Q: What does PET-OMat-S (machine-learned potential) give for TaNi6Sn (P4/mmm) (+2% biaxial strain in the (110) plane, other dimensions held) (remark: without LO-TO splitting)?
A: The maximum zone-center phonon frequency (no LO-TO splitting) is 227 cm-1.

Q: What does HSE06+D3(BJ) give for Hf2ZrSe2Te4 (P3m1) (-0.8% uniaxial strain along [11-20])?
A: The average volume per atom is 26.6 Å^3/atom.

Q: What does HSE06 give for Ni2SiO4 (Fd-3m) (-1.6% biaxial strain in the (110) plane) (remark: without LO-TO splitting)?
A: The maximum zone-center phonon frequency (no LO-TO splitting) is 866 cm-1.
When unstrained Ni2SiO4 (spinel, Fd-3m) is measured, the highest zone-centre phonon is 849 cm⁻¹ (Raman).

Q: What does HISS give for SbNbO4 (Cmc21)?
A: The calculated bandgap energy is 3.81 eV.
When SbNbO4 (Pna21) is measured, the band gap is 3.1 eV (powder, diffuse reflectance).

Task: estimate the PBEsol result for LiLuOS (P4/nmm, No. 129).
Answer: static dielectric constant ε0 26.6

Task: estimate the HSE06+D3 result for O₂S (P1, No. 1) (at 0.5 GPa).
Answer: lowest ω_opt(Γ) (< 0 if imaginary) 40.51 cm-1

Task: estimate the MACE-MPA-0 (machine-learned potential) result for AgAuBr₃Cl₂Cs₃ (I4mm, No. 107) (remark: doubtful: the cell and its end members may not have kept one structure).
Answer: mixing energy relative to Cs₃Ag₂Cl₂Br₃ and Cs₃Au₂Cl₂Br₃ in the I4/mmm structure -2.096 meV per atom

Q: What does PBEsol give for CoCu₇ (Fm-3m, No. 225) (remark: not the ground state)?
A: The formation energy from the elements is 0.09 eV/atom.

Task: estimate the HSE06 result for Ba2ZrFeO6 (Fm-3m).
Answer: lowest ω_opt(Γ) (< 0 if imaginary) -432.5 cm-1

Task: estimate the N12 result for ordered In₀.₈Ga₀.₂P₀.₄Sb₀.₆ (R3m, No. 160) (+2.4% isotropic strain within the (0001) plane).
Answer: lowest ω_opt(Γ) (< 0 if imaginary) 28.80 cm-1

Task: estimate the HSE06 result for Hf₂La₂O₇ (C2/m, No. 12).
Answer: calculated bandgap energy 5.63 eV
In experiments on Hf2La2O7 (pyrochlore, Fd-3m), the optical gap is 5.55 eV (film, indirect, annealed at 950 C, transmittance Tauc plot).

Task: estimate the HISS result for ordered Rb₀.₅K₀.₅HI₂ (I222, No. 23).
Answer: K0 9 GPa

Task: estimate the SG4 result for AlBa₂O₆Ta (Fm-3m, No. 225).
Answer: static dielectric constant ε0 22.8

Task: estimate the SG4 result for NZr₂ (P4₂/mnm, No. 136).
Answer: electronic DOS in a window of about ±0.2 eV centered on the Fermi energy 0.507 states/eV per atom

Task: estimate the PBEsol result for CsRbLa2O4 (P-6m2) (+1.5% biaxial strain in the (0001) plane).
Answer: lowest ω_opt(Γ) (< 0 if imaginary) 33.70 cm-1, mean electronic dielectric constant ε∞ 4.049, long-wavelength index of refraction (isotropic average) 2.012 and optical anisotropy Δn (ne − no) -0.131

Q: What does DD-RSH-CAM give for Br₆CsLaNa₂ (R3, No. 146)?
A: The calculated bandgap energy is 7.34 eV.

Task: estimate the HSE06 result for CoTe₄Zn₃ (P-42m, No. 111).
Answer: average volume per atom 28.8 Å^3/atom

Task: estimate the r2SCAN+D3(BJ) result for Cl₄SeTeZn₄ (C2/m, No. 12).
Answer: average volume per atom 22.1 Å^3/atom

Q: What does DD-PBE0 give for Lu₃O₇Ta (C222₁, No. 20)?
A: The calculated bandgap energy is 5.61 eV.

Task: estimate the HSE06 result for CdTi (P-6m2, No. 187).
Answer: calculated bandgap energy 0.00 eV

Task: estimate the r2SCAN result for C₂TaTi₂ (C2/c, No. 15).
Answer: average volume per atom 12.5 Å^3/atom

Task: estimate the PBEsol result for high-pressure delta-O₅V₂ (+4.5% isotropic strain within the (010) plane).
Answer: average volume per atom 10.7 Å^3/atom
When unstrained O5V2 (Pmmn) is measured, the volume is 12.80 Å³/atom (292 K, diffraction).

Q: What does PBEsol give for ordered Cd₀.₅Zn₀.₅SiSb₀.₅P₁.₅ (P1, No. 1)?
A: The calculated bandgap energy is 0.86 eV.

Task: estimate the PET-OMAD-S (machine-learned potential) result for ordered Na₀.₅Li₀.₅RbS (C2, No. 5).
Answer: average volume per atom 29.0 Å^3/atom